First-principles data

As1 Ca1 P1 Rb2 Sr1 [Pm, No. 6], -1.5% axial strain in the [100] direction by r²SCAN+D3(BJ) => hole effective mass (harmonic mean over directions) 1.072 m_0
Re2 S2 Se1 Te1 [Pm, No. 6] by rVV10 => volume per atom 21.2 Å³ per atom
Al7PSb6 [I-4m2] by DFT (r2SCAN) => theoretical direct gap E_g,dir 1.159 eV
Fe1 Ge3 Ir4 Sr2 [P-4m2, No. 115], -0.75% axial strain in the [110] direction by DFT (r2SCAN) => volume per atom 18.6 Å³ per atom
AgC2N3 (silver dicyanamide) [Cmcm, No. 63] by DFT-PBEsol => volume per atom 14.6 Å³ per atom; vs lab value: AgC2N3 (Pnma): volume = 14.53 Å³/atom (diffraction)
HfZrCSi [R3m] by SevenNet-l3i5 (machine-learned potential) => min. optical phonon freq. at Γ (imag. as negative) 125.1 cm⁻¹
Cd2 Pb4 Se1 Te5 [C2/m, No. 12], under biaxial strain of -3% in the (001) plane by PBE0 => strain energy per atom 11.98 meV atom⁻¹, mean biaxial stress (tension positive) -2.082 GPa
Al1 Mn3 Ta2 [P4/mmm, No. 123] by LAK (remark: doubtful: it includes the strain energy of another functional's geometry) => ΔE_f -0.04 eV atom⁻¹
Ni7 V2 [C2/m, No. 12] by DFT (LDA) => density of states within about 0.2 eV of the Fermi energy 1.004 states/eV per atom
InOBr (indium oxybromide) [Pmmn, No. 59], at the lattice parameters of TlOBr by MS1 => theoretical bandgap 2.47 eV
AmOBr (americium oxybromide), ultrathin sheet by DFT-PBEsol (remark: doubtful) => theoretical bandgap 0.00 eV
Eu3 Mg4 Y1 [P4/mmm, No. 123] by WC => density of states within about 0.2 eV of the Fermi energy 1.464 states/eV per atom, near-E_F spin polarization 48.29 %, largest on-site spin moment 6.808 μB
Pt2 S8 V1 Zr1 [P3m1, No. 156], at p = 1.5 GPa by SCAN => theoretical bandgap 0.00 eV
Ga1 Mo2 Si1 [P6_3/mmc, No. 194] by PET-OMAD-S (machine-learned potential) => VRH shear modulus G 74.72 GPa, VRH-averaged elastic modulus E 196.2 GPa, stiffness matrix element C11 226.5 GPa, stiffness matrix element C12 147.6 GPa, stiffness matrix element C13 144.4 GPa, stiffness matrix element C33 244.8 GPa
Co1 Ni4 Sc1 [F-43m, No. 216] by PBEsol+SOC => theoretical bandgap 0.00 eV
Cr1 Ga2 [P6/mmm, No. 191] by DFT-PBEsol => ΔE_f 0.18 eV atom⁻¹
Cu1 In3 La4 [P4/mmm, No. 123] by PET-OMat-S (machine-learned potential) => min. optical phonon freq. at Γ (imag. as negative) 37.10 cm⁻¹
N [P42/mnm] by rev-vdW-DF2 => electron effective mass 1.34 m_0
Al1 V2 W1 [P4_2/mmc, No. 131] by DFT (LDA) => density of states within about 0.2 eV of the Fermi energy 1.026 states/eV per atom
Mo5 Ni2 [C2/m, No. 12] by HISS => theoretical bandgap 0.00 eV
Al1 Mn8 Ti3 [P3m1, No. 156] by DFT-PBEsol => density of states within about 0.4 eV of the Fermi energy 1.142 states/eV per atom
Sc5Ge3 [P63/mcm], -3% biaxial strain in the (0001) plane by DFT-PBEsol => strain energy per atom 28.91 meV atom⁻¹, mean biaxial stress (tension positive) -8.335 GPa
Rb3TcO4 [I-42m], +2% uniaxial strain along [100] by mBJ => electron effective mass 3.35 m_0
ordered Si0.5Sn0.5 [P6_3mc, No. 186] by GFN1-xTB (tight binding) => stiffness matrix element C44 18.78 GPa, Hill-averaged Poisson ratio 0.342, calculated Vickers hardness (empirical relation) 3.394 GPa, longitudinal wave velocity of the polycrystalline aggregate 4.591 km/s, v_t (polycrystal) 2.251 km/s, elastic-constant Debye temperature T_D 249.4 K